Calculated properties

## (11-20)-oriented N2 Nb1 Ti1 surface (P3m1, trigonal), 8.0 Å film
r2SCAN results
WF: 3.54 eV

## (101)-oriented Ce1 Fe2 Si2 surface (I4/mmm, tetragonal), 10.9 Å film
LDA results
remark: doubtful
electronic density of states near the Fermi level (within about 0.2 eV): 1.441 states/eV per atom

## WMo (Cmmm), (010) surface, 9.0 Å film
r²SCAN+rVV10 results
electronic density of states near the Fermi level (within about 0.2 eV): 0.725 states/eV per atom

## IrCo3Si4 (R3), neutral Si-on-Ir antisite, 32-atom cell
PBE results
remark: doubtful: the moment doesn't fit the electron count, so bands are partly filled on this k-mesh
net spin magnetisation per cell: 0.691 Bohr magnetons
maximum local spin moment: 0.064 Bohr magnetons

## Pt
r2SCAN results
G_VRH: 55.52 GPa
E_VRH: 156.0 GPa
C11: 330.9 GPa
C12: 243.4 GPa
C44: 65.11 GPa
Hill-averaged Poisson ratio: 0.405
experiment: shear modulus 61 GPa (fcc), Young's modulus 172 GPa (fcc), C11 346.7 GPa (cubic, single crystal), C12 245.8 GPa (single crystal, 300 K, inelastic X-ray scattering), C44 76.5 GPa (fcc), Poisson's ratio 0.39 (fcc, 293 K)

## (110)-oriented fluorite SrF2 surface (Fm-3m, cubic), 12.0 Å film
HSE06@PBE results
ionisation energy: 8.28 eV
experiment: SrF2 (Fm-3m): ionisation energy 10.96 eV (printed as work function, counted from valence band top)

## Pb3HgSeTe3 (Amm2)
PBEsol results
bulk modulus B0: 31 GPa

## Al2 Ga4 N1 P5 (C2, monoclinic), point defect Ge_Ga (next to 1 N and 3 P), 25% Ge
r2SCAN results
cell length a: 5.370 angstrom
cell length b: 15.86 angstrom
unit cell dimension c: 5.345 angstrom
lattice volume change on a per-atom basis: 2.909 %

## LuTlAsCl (R3m), sheet, 4 layers
PBEsol+D3(BJ) results
remark: doubtful
ionisation energy: 5.06 eV

## Al1 Ga1 O3, thin (0001)-oriented layer, about 9 Å thick, with Bi for the outermost Ga
PBE results
calculated direct band gap: 3.366 eV

## Ba1 S2 Sn1 (P2_1/c, monoclinic)
LDA results
volume per atom: 27.1 Å³ per atom
experiment: volume 28.57 Å³/atom (diffraction)

## (11-20)-oriented Cd1 Li4 P2 surface (R-3m, rhombohedral), 8.7 Å film
HSE06@PBE results
ionisation energy: 4.72 eV

## 3R-NbS2
PBE+D3(BJ) results
volume per atom: 18.5 Å³ per atom

## HfSnO4 (Cmmm), neutral Hf-on-Sn antisite, 24-atom cell
PBE results
average outward displacement of the defect's nearest neighbors: -0.001 angstrom
largest displacement magnitude among host-lattice atoms: 0.008 angstrom

## Ge5 Si9 (R3m, rhombohedral), point defect P_Ge (site 1 of 5), 1 in 15
PET-OMAD-S (machine-learned potential) results
energy of substitution: 0.16 eV

## ordered Ge0.25Si0.75O2 (P2/m, monoclinic), neutral point defect O_i, 48-atom cell, from the pure elements
SevenNet-l3i5 (machine-learned potential) results
formation energy: 4.10 eV